Computed values

We ran HISS on a sheet of WTe2 (P-6m2) (3 layers) and found that its calculated band gap is 1.44 eV. Experimentally, WTe2 (1T' monolayer, Pmn21) has a band gap of 0.06 eV (monolayer, film, doped, ARPES). We ran r2SCAN on RbLiCuAs (P21/m) and found that its calculated band gap is 0.69 eV. When the ordered In₀.₈Ga₀.₂P₀.₂Sb₀.₈(010) surface (Cm) (8.9 Å film) is calculated with HSE06, the calculated band gap is 1.40 eV. We ran HSE06 on As₄Ba₃Mg₂ (C2/m) and found that its calculated band gap is 0.20 eV.